Computed values

Formula, Space group, Method, Remark, Calculated bandgap [eV], experiment
C₁₄H₁₀Cl₂N₄, "C2/c, #15", HSE06, -, 3.49, -
Pu₃F₈, "Pm3̄m, #221", r²SCAN, -, 0.00, -
α-Al₄SiC₄, -, GW (G0W0@r²SCAN), -, 2.21, "band gap 2.5 eV (hexagonal wurtzite-type Al4SiC4, phase modulated spectroscopic ellipsometry)"
NpCm2N4, Pbam, HSE06, -, 0.81, -
Pd₂NiTa, "I4/mmm, #139", r²SCAN, -, 0.00, -
Fe₂Li₂Cl₇, "C2/m, #12", HSE06, -, 1.08, -
BiDySr₂O₆, "R3̄, #148", HSE06, 4f levels left out, 3.88, -
Ag2BeSiO4, Pca21, HSE06, -, 2.32, -